DFT results

optB88-vdW gives NbWS<sub>2</sub>Se<sub>2</sub> (space group P-6m2) an atomic volume of 20.5 Å^3/atom.
DFT-PBEsol gives Cs<sub>2</sub>AuAsI<sub>6</sub> (space group P4/mmm) an atomic volume of 38.3 Å^3/atom.
rSCAN gives zirconium dodecaboride (space group Fm-3m) an atomic volume of 7.7 Å^3/atom. Experiment gives it a volume of 7.82 Å³/atom (293 K, diffraction).
PET-OMat-S (machine-learned potential) gives HMnO<sub>2</sub> (space group P2<sub>1</sub>/c) (-1.5% uniaxial strain along [100]) an atomic volume of 8.9 Å^3/atom. As measured, unstrained HMnO2 (Pnma) has a volume of 8.72 Å³/atom (diffraction).
PBE+D4+U predicts that Cu<sub>2</sub>In<sub>2</sub>S<sub>3</sub>Se (space group C2) has an atomic volume of 21.9 Å^3/atom.
r²SCAN+D3(BJ) gives phosphorus(III) iodide (space group P6<sub>3</sub>) an atomic volume of 40.3 Å^3/atom.
WC predicts that rock-salt scandium(III) nitride has an atomic volume of 11.2 Å^3/atom. In experiments on it, the volume is 10.94 Å³/atom (diffraction).
PET-MAD-S 1.6 (machine-learned potential) gives matlockite-type BaFI (space group P4/nmm) an atomic volume of 29.2 Å^3/atom. In the lab, BaFI (P4/nmm) shows a volume of 28.74 Å³/atom (diffraction).